First-principles data

| Formula | Space group | System | Functional | Mean atomic volume [Å^3/atom] | measured |
|---|---|---|---|---|---|
| CB<sub>4</sub>Cl<sub>6</sub>O | R3m, no. 160 | 4 GPa | PET-MAD-S 1.6+D3(BJ) (machine-learned potential) | 18 | CB4Cl6O (R3m) at ambient pressure: volume 22.69 Å³/atom (292 K, diffraction) |